KAc2IO8 in P2/m, No. 10 by r2SCAN shifted to the HSE06 gap -> n(589 nm) nearly ⊥ ab 1.91, n(589 nm) at 6° from the a axis 1.92, refractive index for 589 nm light polarised parallel to the b-axis 1.92
SrMn2O6 in P-31m by r2SCAN+U -> occupation n_3d per Mn atom 4.7, occupied Mn 3d band center relative to the Fermi level -4.15 eV, occupation n_2p per O atom 4.8, occupied O 2p band center relative to the Fermi level -2.68 eV
Rh2HfY in P4/mmm, No. 123 by DFT (r2SCAN) -> width of the energy range where the principal components of Re ε differ in sign 0.00 eV, mean ε2 over 800–2500 nm (interband only, no Drude term) 24
FeOF in Pnma, No. 62 by r2SCAN+U -> maximum spin moment within an atomic sphere 3.86 Bohr magnetons, energy of the most stable non-altermagnetic spin configuration with respect to the most stable altermagnetic one -8.9 meV per magnetic atom; vs expt.: FeOF (P42/mnm): ordered moment 4.8 μB (for Fe, 4.2 K)
Sc2CBi in P6_3/mmc, No. 194 by DFT (r2SCAN) -> Fermi-level DOS projected onto Sc 3d orbitals (per eV per Sc atom) 0.40, Fermi-level DOS projected onto C 2p orbitals (per eV per C atom) 0.015, Fermi-level DOS projected onto Bi 6s orbitals (per eV per Bi atom) 0.011, Fermi-level DOS projected onto Bi 6p orbitals (per eV per Bi atom) 0.23
RhTe2 in C2/m by DFT (r2SCAN) -> calculated band gap 0.00 eV; vs expt.: RhTe2 (Pa-3): band gap 0 eV (a metal, no gap)
CeTl2NaI6 in R3, No. 146 by r2SCAN+U -> heat of formation -1.28 eV atom⁻¹
anti-ThCr2Si2-type BiCe2O2 by DFT (r2SCAN) -> closest Ce–O contact distance 2.34 angstrom, closest Ce–Bi contact distance 3.58 angstrom
PuCu2LaO2S2 in P4mm, No. 99 by DFT (r2SCAN) -> E_above_hull 47 meV per atom, E_coh 5.47 eV atom⁻¹, density ρ 7.68 g/cc
U2BaNa2S7 in I4/mmm, No. 139 by r2SCAN+rVV10 shifted to the HSE06 gap -> calculated absorption onset relative to the band gap 0.06 eV, threshold energy for direct absorption of 10 per micrometer 2.13 eV, 589 nm absorption coefficient due to k-conserving transitions 7.9 per μm, ideal solar cell efficiency for a 0.5 μm thick absorber with direct absorption only 22.0 %
Ag2PdRhBa8 in P2/m, No. 10 by DFT (r2SCAN) -> Fermi-level DOS projected onto Ba 5d orbitals (per eV per Ba atom) 0.48, Fermi-level DOS projected onto Rh 4d orbitals (per eV per Rh atom) 0.094, Fermi-level DOS projected onto Pd 4d orbitals (per eV per Pd atom) 0.035, Fermi-level DOS projected onto Ag 4d orbitals (per eV per Ag atom) 0.011
AlTa2TiC2 in P6_3/mmc, No. 194 by DFT (r2SCAN) -> occupation n_3d per Ti atom 2.8, occupied Ti 3d band center relative to the Fermi level -3.56 eV, occupation n_5d per Ta atom 3.9, occupied Ta 5d band center relative to the Fermi level -3.42 eV, occupation n_3p per Al atom 2.2, occupied Al 3p band center relative to the Fermi level -3.36 eV
WTa3 in R-3m, No. 166 by DFT (r2SCAN) -> incompressibility 229 GPa
Sn3V4Zr2C3 in C2/c, No. 15 by DFT (r2SCAN) -> closest V–C contact distance 2.07 angstrom, closest Zr–C contact distance 2.26 angstrom, closest V–Sn contact distance 2.95 angstrom
C5H4ClNO2 in P21/c by r2SCAN+rVV10 -> magnitude of e²qQ/h at the Cl site 72.8 MHz, highest zero-field quadrupole resonance frequency of the Cl nuclei 36.4 MHz
C6H8N4O4 in Cc, No. 9 by r2SCAN+rVV10 shifted to the HSE06 gap -> threshold energy for direct absorption of 1 per micrometer 3.84 eV, calculated absorption onset relative to the band gap 0.07 eV, threshold energy for direct absorption of 10 per micrometer 4.57 eV, 589 nm absorption coefficient due to k-conserving transitions 0.00 per μm, ideal solar cell efficiency for a 0.5 μm thick absorber with direct absorption only 0.1 %
TlIF4 in C2/c, No. 15 by DFT (r2SCAN) -> occupation n_2p per F atom 5.5, F 2p-band center vs. VBM (occupied states) -3.69 eV
LaCsTe2 in R-3m, No. 166 by r2SCAN+rVV10 -> average partial charge on cesium by Bader partitioning 0.76 e, average partial charge on lanthanum by Bader partitioning 1.77 e, average partial charge on tellurium by Bader partitioning -1.26 e
K4PuF10 in I4/m by DFT (r2SCAN) -> closest Pu–F contact distance 2.16 angstrom, closest K–F contact distance 2.61 angstrom
UCuK2Cl8 in P2/m, No. 10 by hybrid DFT (HSE06) -> calculated band gap 1.18 eV
RuK2Rb2O4 in C2/m, No. 12 by DFT (r2SCAN) -> calculated band gap 0.75 eV
Ga2In2Ag7 in C2/m, No. 12 by DFT (r2SCAN) -> width of the energy range where the principal components of Re ε differ in sign 0.00 eV, mean ε2 over 800–2500 nm (interband only, no Drude term) 60
Al2Au8Cr in C2/m, No. 12 by DFT (r2SCAN) -> closest Au–Al contact distance 2.66 angstrom, closest Cr–Au contact distance 2.77 angstrom
ZnCuAgGeTe4 in I-4, No. 82 by r2SCAN+rVV10 -> spectral position of the reflectivity minimum 650 nm, reflectivity at the bottom of the spectral dip 27 %
NiLa2Si in R3m, No. 160 by DFT (r2SCAN) -> resistivity × MFP, worst axis 252 ×10⁻¹⁶ Ω m², spin polarization of the current 2 %
Sr2CaIrO6 in I4/m by DFT (r2SCAN) -> Sr-site Vzz -7.39 ×10²¹ V/m², quadrupole asymmetry parameter for strontium 0.00, magnitude of e²qQ/h at the Sr site 54.5 MHz, highest zero-field quadrupole resonance frequency of the Sr nuclei 9.08 MHz, Ca-site Vzz -0.079 ×10²¹ V/m², quadrupole asymmetry parameter for calcium 0.00
PaCs2I8 in C2/m, No. 12 by r2SCAN+rVV10 -> Cs-site Vzz -8.35 ×10²¹ V/m², quadrupole asymmetry parameter for cesium 0.67, magnitude of e²qQ/h at the Cs site 0.693 MHz, highest zero-field quadrupole resonance frequency of the Cs nuclei 0.141 MHz
BiRhMg4 in C2/c, No. 15 by DFT (r2SCAN) -> ε′(633 nm) 2.4, dielectric loss factor ε″ at 633 nm wavelength 20
Rh4HfSc2Y in R-3m, No. 166 by DFT (r2SCAN) -> reflectance (λ = 450 nm) 33 %, reflectance (λ = 550 nm) 40 %, reflectance (λ = 633 nm) 51 %, reflectance (λ = 650 nm) 51 %
CoMn in Cmmm, No. 65 by DFT (r2SCAN) -> mean atomic volume 11.8 A^3/atom
MnCeRbS3 in Cmcm, No. 63 by r2SCAN+rVV10 -> Rb-site Vzz -0.73 ×10²¹ V/m², quadrupole asymmetry parameter for rubidium 0.83, magnitude of e²qQ/h at the Rb site 2.36 MHz, highest zero-field quadrupole resonance frequency of the Rb nuclei 1.31 MHz, Mn-site Vzz -3.98 ×10²¹ V/m², quadrupole asymmetry parameter for manganese 0.38
HgAgF4 in I4/mcm, No. 140 by DFT (r2SCAN) -> magnitude of the Ag spin magnetic moment with spin-orbit coupling 0.56 Bohr magnetons